Simulation summary

MoPt (space group P4/mmm) by r²SCAN -> volume per atom 15.1 Å³ per atom
MgLaPd<sub>2</sub>Al (space group I-4m2) by HSE06 -> volume per atom 20.7 Å³ per atom
TiAl3-type TaNi<sub>3</sub> by PET-OMat-S (machine-learned potential) -> volume per atom 12.3 Å³ per atom; vs experimental value: volume 12.26 Å³/atom (diffraction)
delafossite AgAlO2 (space group R-3m), +1.6% biaxial strain in the (10-10) plane by HSE06 -> volume per atom 11.3 Å³ per atom; vs experimental value: unstrained AgAlO2 (P63/mmc): volume 11.09 Å³/atom (diffraction)